In experiments on ZnSe (P63mc), the band gap is 2.8 eV (wurtzite, 0 K, direct). At the HSE06 level, wurtzite zinc selenide shows a calculated VBM–CBM gap of 2.50 eV. At the PBEsol level, a two-dimensional structure of H2MnO2 (isotropic in-plane strain of +2%) shows a calculated VBM–CBM gap of 0.18 eV. According to HSE06@PBE, tetragonal HfWO5 in I4mm, #107 has a calculated VBM–CBM gap of 3.26 eV. In the lab, unstrained Li2CO3 (C2/c) shows an optical gap of 7.5 eV (roughly, between 7.1 and 7.6 eV by the onset's assumed shape, at 295 K, by reflection electron energy loss spectroscopy). At the HSE06@PBE level, monoclinic lithium carbonate (ε_biax = -2.25% in the (100) plane, all other strains zero) shows a calculated VBM–CBM gap of 7.23 eV.